DFT results

DFT (PBEsol) gives MgHgZn2TeSe3 (Cm) a hole conductivity effective mass (directional harmonic mean) of 0.196 mₑ and an E_mix (ref. MgHgZn2Se4 and MgHgZn2Te4, both I-42m) of 8.468 meV per atom.
r2SCAN+rVV10 gives a 2D form of Mg2Ga2S5 (P-3m1) (1 layer) a hole conductivity effective mass (directional harmonic mean) of 0.594 mₑ.
N12 gives GeSSe (P21/c) (remark: doubtful) a hole conductivity effective mass (directional harmonic mean) of 2.200 mₑ.
DFT (LDA) gives CrAsTe (Pca21) (remark: doubtful) a hole conductivity effective mass (directional harmonic mean) of 0.361 mₑ.
MS-PBEl gives Cs2K4IBr5 (Cmmm) (remark: doubtful) a hole conductivity effective mass (directional harmonic mean) of 1.102 mₑ.
DFT (PBEsol) predicts that CaHe2ZrF6 (Fm-3m) (remark: doubtful) has a hole conductivity effective mass (directional harmonic mean) of 4.559 mₑ.
TASK predicts that Ta4Pt4AlIn3 (P-43m) has a hole conductivity effective mass (directional harmonic mean) of 0.262 mₑ.
MS-PBEl predicts that PbCdSn2Se4 (C2/m) has a hole conductivity effective mass (directional harmonic mean) of 0.189 mₑ.
DFT (r2SCAN) predicts that Cs2AgAuCl2F4 (Fmmm) has a hole conductivity effective mass (directional harmonic mean) of 0.370 mₑ.
HLE17 predicts that NaF3 (R-3m) (remark: doubtful) has a hole conductivity effective mass (directional harmonic mean) of 6.756 mₑ.
TM predicts that Y3LaO6 (R-3) has a hole conductivity effective mass (directional harmonic mean) of 1.911 mₑ.
DFT (r2SCAN) predicts that Mg4CdTe5 (R3m) has a hole conductivity effective mass (directional harmonic mean) of 0.426 mₑ.
r2SCAN+D3(BJ) gives Sb4P2TeS3 (Cm) (remark: doubtful: the gap is so narrow that the bands may be inverted) a hole conductivity effective mass (directional harmonic mean) of 0.155 mₑ.
DFT (r2SCAN) predicts that Cs2Al2P2S (C2/m) has a hole conductivity effective mass (directional harmonic mean) of 0.673 mₑ.
DFT (PBEsol) predicts that Ac4Ag4O4SeS3 (I4mm) has a hole conductivity effective mass (directional harmonic mean) of 0.441 mₑ.
rev-vdW-DF2 gives HfZrSe4 (Pc) a hole conductivity effective mass (directional harmonic mean) of 0.281 mₑ.
DFT (r2SCAN) gives a sheet of SnGeBi4Te8 (P2/m) (1 layer) a hole conductivity effective mass (directional harmonic mean) of 0.433 mₑ.
DFT (r2SCAN) predicts that Cu2ZnSiS2Se2 (P1) has a hole conductivity effective mass (directional harmonic mean) of 0.477 mₑ.
DFT (r2SCAN) predicts that Zn7S3Te2Se2 (Imm2) has a hole conductivity effective mass (directional harmonic mean) of 0.321 mₑ and an E_mix (ref. Zn7S3Te4 and Zn7S3Se4, both Imm2) of 7.332 meV per atom.
LDA+U predicts that Ca2Ti3PbO10 (P-1) has a hole conductivity effective mass (directional harmonic mean) of 4.445 mₑ.
DFT (PBEsol) gives MgNb2S4 (Pnnm) a hole conductivity effective mass (directional harmonic mean) of 0.549 mₑ, a VRH shear modulus G of 59.11 GPa, an isotropic Young's modulus in the Voigt–Reuss–Hill (VRH) scheme of 146.1 GPa, a ν_VRH of 0.236 and a polycrystalline longitudinal sound velocity of 6.131 km/s.
MVS predicts that Cs5CuSb2 (R-3m) has a hole conductivity effective mass (directional harmonic mean) of 1.056 mₑ.
DFT (LDA) gives Pb3SSeTe (C2/m) a hole conductivity effective mass (directional harmonic mean) of 0.131 mₑ.
Experimentally, WS2 (single layer, P63/mmc) has a hole mass of 0.39 m_e (monolayer, film, 300 K, parabolic fit of ARPES bands). rev-vdW-DF2 predicts that tungstenite (WS2) (P63/mmc) has a hole conductivity effective mass (directional harmonic mean) of 0.687 mₑ.
r2SCAN+rVV10 gives InGa2AlAs4 (C2) a hole conductivity effective mass (directional harmonic mean) of 0.155 mₑ and an E_mix (ref. In3AlAs4 and Ga3AlAs4, both I-42m) of 7.526 meV per atom.
DFT (r2SCAN) predicts that ZnGa2PoTe3 (Cm) has a hole conductivity effective mass (directional harmonic mean) of 0.267 mₑ and an E_mix (ref. ZnGa2Po4 and ZnGa2Te4, both Fmm2) of 0.404 meV per atom.
MS2 gives Al5As3Sb2 (Cm) (remark: doubtful) a hole conductivity effective mass (directional harmonic mean) of 0.380 mₑ.
rev-vdW-DF2 gives Ga2SeS (Imm2) a hole conductivity effective mass (directional harmonic mean) of 0.298 mₑ.
TASK gives KLi2As (R-3m) a hole conductivity effective mass (directional harmonic mean) of 0.534 mₑ.
DFT (PBEsol) predicts that GaAl4P2As3 (R3m) has a hole conductivity effective mass (directional harmonic mean) of 0.230 mₑ, a VRH shear modulus G of 42.76 GPa, an isotropic Young's modulus in the Voigt–Reuss–Hill (VRH) scheme of 108.3 GPa, a single-crystal elastic constant C11 of 142.8 GPa and a single-crystal elastic constant C12 of 49.15 GPa.
rev-vdW-DF2 predicts that Sn3SiGe2N8 (Cm) has a hole conductivity effective mass (directional harmonic mean) of 0.779 mₑ.
DFT (r2SCAN) predicts that Bi2AlGaO6 (Pcc2) has a hole conductivity effective mass (directional harmonic mean) of 1.266 mₑ and an E_mix (ref. BiGaO3 and BiAlO3, both Pcca) of 2.653 meV per atom.